crystal; symmetry; case; method; remark; volume per atom [Å³ per atom]; observed
CrTi2; I4/mmm; -; MACE-MPA-0 (machine-learned potential); -; 14.8; -
Sn6H16O4P2; P-1; +0.75% biaxial strain in the (100) plane; rVV10; doubtful: it relaxed to a cell whose proportions differ from the given one's by over 8%; 15.2; -
GaHf4GeC2; P-6m2; -; DFT-r2SCAN; -; 15.9; -
NiCo3Ta2Si6; R3m; under 3 GPa pressure; DFT-PBEsol; -; 13.5; -
ordered CrSb0.25P1.75; P1; under 20 GPa pressure; MACE-MPA-0 (machine-learned potential); -; 12.3; -
AlGa2PSe3; Cm; -; TM; -; 23.0; -
SnLuO; P4/nmm; -; BLYP; -; 20.6; -
RuRh8; I4/mmm; -2% biaxial strain in the (001) plane; DFT-PBEsol; -; 13.2; -
Pt2SnS3Se3; P3m1; (0001) biaxial strain, ε = -0.8%; PET-OMat-S+D3(BJ) (machine-learned potential); doubtful: it relaxed to a cell whose proportions differ from the given one's by over 8%; 20.0; -
Pd3V2; I4/mmm; -; MACE-MPA-0 (machine-learned potential); -; 14.6; -
EuNi4Sb2; R-3m; -; DFT-PBEsol; -; 16.8; -
ordered Ta1.5Nb1.5W; Imm2; under 12 GPa pressure; DFT-r2SCAN; -; 16.6; -
PbCsI3; Cmcm; -; DFT-PBEsol; -; 44.4; PbCsI3 (Pnma): volume = 44.39 Å³/atom (293 K, diffraction)
ordered In0.2Ga0.8P0.6Sb0.4; Imm2; -; SevenNet-0 (machine-learned potential); -; 25.0; -
HfZr2Pd4As4; Pm; -; DFT-r2SCAN; -; 18.2; -
Ca3SiO5; I4/mcm; -; DFT (LDA); -; 11.5; Ca3SiO5 (Cm): volume = 13.36 Å³/atom (diffraction)
BaCa3Ge4O12; Pm; -; rigid-ion Morse (force field); doubtful; 10.9; -
IrGe; P213; -; DFT-PBEsol; -; 14.4; IrGe (Pnma): volume = 15.37 Å³/atom (diffraction)
AlPt; P63/mmc; -; DFT-PBEsol; -; 16.5; -
SnRhTiLi; F-43m; -; PET-OMat-S (machine-learned potential); -; 15.6; -
ordered Rb0.5Na2.5As; Immm; -; MACE-MPA-0 (machine-learned potential); -; 32.4; -
ordered W0.5Mo0.5Se0.75Te1.25; Cm; under 4 GPa pressure; rev-vdW-DF2; -; 21.9; -
ordered W0.5Mo0.5O3; P4/nmm; -; DFT (LDA); -; 13.6; -
WO3; P-421m; -; PET-OMAD-S (machine-learned potential); -; 13.9; WO3 (P21/c): volume = 13.24 Å³/atom (diffraction)